According to DFT-LDA, rhombohedral antimony (+2.25% biaxial strain parallel to (0001)) has an average volume per atom of 29.5 Å³ per atom. When unstrained Sb (R-3m) is measured, the volume is 30.20 Å³/atom (diffraction).
At the DFT (PBE) level, Ga4P3Sb (R3m) shows an average volume per atom of 23.4 Å³ per atom.
According to DFT (PBE), brownmillerite-type Sr<sub>2</sub>In<sub>2</sub>O<sub>5</sub> has an average volume per atom of 16.1 Å³ per atom. Experimentally, it has a volume of 15.46 Å³/atom (diffraction).
At the r2SCAN meta-GGA level, orthorhombic LuYZrTa (Pmm2) (4 GPa) shows an average volume per atom of 23.5 Å³ per atom.
At the DFT (PBEsol) level, Au2Na (Fd-3m) (+1.5% uniaxial strain along [110]) shows an average volume per atom of 20.3 Å³ per atom. When unstrained Au2Na (Fd-3m) is measured, the volume is 20.16 Å³/atom (diffraction).
According to GFN1-xTB (tight binding), orthorhombic ordered Si<sub>0.5</sub>Sn<sub>0.5</sub> (Imm2) has an average volume per atom of 27.1 Å³ per atom.
According to PET-OMat-S (machine-learned potential), Ga2Al2B3As7 (I-4m2) (at 2.5 GPa) has an average volume per atom of 18.7 Å³ per atom.
According to SevenNet-l3i5 (machine-learned potential), rhombohedral VW<sub>2</sub>N<sub>3</sub> (R32) has an average volume per atom of 9.9 Å³ per atom.
According to SevenNet-l3i5 (machine-learned potential), VTi2Si6 (Fmmm) has an average volume per atom of 13.7 Å³ per atom.
At the TPSS level, trigonal selenium (P3<sub>1</sub>21) shows an average volume per atom of 27.9 Å³ per atom. Measurements on Se (P3121) find a volume of 27.26 Å³/atom (diffraction).
At the DFT (PBE) level, NaTiNb2O6 (P4/mmm) shows an average volume per atom of 12.6 Å³ per atom.
According to r2SCAN meta-GGA, monoclinic NbWSi<sub>4</sub> (C2/m) (-1% biaxial strain parallel to (001)) has an average volume per atom of 13.8 Å³ per atom.
At the rVV10 level, orthorhombic Sn₂AsBr (Amm2, orthorhombic) shows an average volume per atom of 29.2 Å³ per atom.
At the PET-OMat-S (machine-learned potential) level, monoclinic ordered Zr<sub>0.5</sub>Ti<sub>0.5</sub>O<sub>2</sub> (Pc) shows an average volume per atom of 11.2 Å³ per atom.
According to WC, BeCdNCl (P3m1) (at 10 GPa) has an average volume per atom of 15.0 Å³ per atom.
According to PET-OMAD-S (machine-learned potential), tetragonal Pb<sub>4</sub>C<sub>3</sub>Ge (P-4m2) (-3% biaxial strain parallel to (001)) has an average volume per atom of 20.7 Å³ per atom.